Calculated properties

According to v2-sregTM, cubic perovskite MoBaO3 (+3.6% biaxial strain in the (001) plane) has a DOS near EF (about ±0.2 eV) of 0.442 states/eV per atom. According to rVV10, ordered Al0.5Ga0.5Te (Cm, no. 8) has a cell volume per atom of 32 Å³/atom. According to r2SCAN, Al4N3Sb (P3m1, no. 156) (at 3 GPa) has a DOS near EF (about ±0.2 eV) of 0.114 states/eV per atom. According to r²SCAN+D4, magnesite (magnesium carbonate) (R-3c, no. 167) has a cell volume per atom of 9 Å³/atom. Measurements on MgCO3 (R-3c) find a volume of 9.32 Å³/atom (diffraction). According to r²SCAN+rVV10, TlBaSCl (R3m, no. 160) has a cell volume per atom of 33 Å³/atom. At the r2SCAN level, VZn2AcN4 (I-42m, no. 121) (+1% uniaxial strain along [001]) shows a cell volume per atom of 13 Å³/atom. According to evGW0@PBEsol, CdTiWO6 (P312) has a calculated direct band gap of 4.604 eV. At the PBEsol level, Bi3InAg4Sb4 (Pm, no. 6) shows an average nearest-neighbor distance at the 15-coordinate Bi site of 3.470 Å. According to PET-OMat-S (machine-learned potential), IrV7 (I4/mmm, no. 139) has a Voigt–Reuss–Hill shear modulus of 66.38 GPa, a Hill-averaged Young's modulus of 179.6 GPa, an elastic constant C11 of 285.7 GPa, an elastic constant C12 of 186.0 GPa, an elastic constant C13 of 139.6 GPa and an elastic constant C33 of 328.7 GPa. At the MS-PBEl level, Heusler Co2FeGe (Fm-3m, no. 225) (+2.4% uniaxial strain along [110], other dimensions held) shows a DOS near EF (about ±0.2 eV) of 0.233 states/eV per atom, an average vF of 6.761 10⁵ m/s, a spin polarization near the Fermi level of 39.36 %, a max. atomic spin moment ms of 3.058 Bohr magnetons, a strain energy per atom of 6.954 meV/atom and a σ_uniaxial (tensile > 0) of 7.816 GPa. At the PBEsol level, base-centered orthorhombic (BCO) TiNi shows a wavenumber of the lowest-lying optical phonon at the Brillouin zone centre (negative if imaginary) of 155.1 cm-1. According to PBEsol, ZnCu6Pd (P4/mmm, no. 123) has a ΔHf of -0.1 eV/atom. At the PET-OMAD-S (machine-learned potential) level, Sn2PbBeTe4 (P2/m, no. 10) shows a Voigt–Reuss–Hill shear modulus of 20.34 GPa, a Hill-averaged Young's modulus of 53.41 GPa, a ν (Hill average) of 0.313, a polycrystalline P-wave velocity of 3.252 km/s, a transverse acoustic velocity vT in polycrystalline form of 1.697 km/s and a ΘD (elastic) of 185.4 K. At the SOGGA level, Sr2ScTaO6 (P4/mmm) (remark: without LO-TO splitting) shows a maximum zone-center phonon frequency (no LO-TO splitting) of 849 cm-1. At the r2SCAN level, YAgZn (P-6m2) shows a crystal density of 6.880 g/cm3, an average nearest-neighbour interatomic distance of 2.803 Å, a cell parameter a of 4.543 Å, a lattice constant c of 3.540 Å and an average nearest-neighbor distance at the 3-coordinate Zn site of 2.623 Å. At the LDA level, Cu3Ti (Pm-3m, no. 221) (remark: doubtful) shows a ΔHf of 0.1 eV/atom.